formula	symmetry	system	method	volume [Å³/atom]	experiment
BeZnO2	Pmn21, No. 31	-2% equibiaxial strain in (001)	PBE	9	-
BaSrHfSnO6	P42/mmc, No. 131	-	PBEsol	14	-
PbAl2HfO6	R32, No. 155	-	MACE-MPA-0+D3(BJ) (machine-learned potential)	11	-
hcp Rh	P63/mmc, No. 194	under uniaxial strain of -1% in the [0001] direction	PET-OMAD-S (machine-learned potential)	13	unstrained Rh (Fm-3m): volume = 13.75 Å³/atom (diffraction)